* Co$_{3}$O$_{4}$ (tricobalt tetraoxide) in Fd$\bar{3}$m, No. 227: AM05 (remark: not the ground state) maximum spin magnetic moment on a single atom 2.268 Bohr magnetons [experimental value: ordered moment 3.02 μB (normal spinel, for Co)]
* ReSTe, sheet: r2SCAN DOS within ~0.2 eV of E$_{F}$ 0.734 states/eV per atom
* K5SnAs3 in P21/c, +1% biaxial strain in the (001) plane, other dimensions held: PBEsol average nearest-neighbor distance 3.032 angstrom, d$_{min}$(As–first shell) 2.638 angstrom, d$_{max}$ from As to its first coordination shell 2.729 angstrom
* Hf$_{2}$Ti$_{3}$VN$_{6}$ in Cm, No. 8, uniaxial [001] strain of +0.5%: PBEsol DOS within ~0.4 eV of E$_{F}$ 0.405 states/eV per atom, energy difference ΔE with respect to the unstrained lattice 0.315 meV/atom, uniaxial tensile stress (negative in compression) 2.127 GPa
* In$_{3}$GaSe$_{3}$S in P3m1, No. 156, (0001) biaxial strain, ε = -1.5%: SevenNet-l3i5+D3(BJ) (machine-learned potential) volume 27.0 Å^3/atom
* Na$_{4}$FeO$_{3}$ in Cc, No. 9: LDA+U total magnetic moment per atom 0.50 μB per atom
* C$_{2}$Si$_{3}$ in Cm, No. 8: non-SCC DFTB (tight binding) volume 13.9 Å^3/atom
* HfZr$_{2}$TiO$_{8}$ in I$\bar{4}$, No. 82, uniaxial [110] strain of +1%: r2SCAN calculated direct band gap 3.944 eV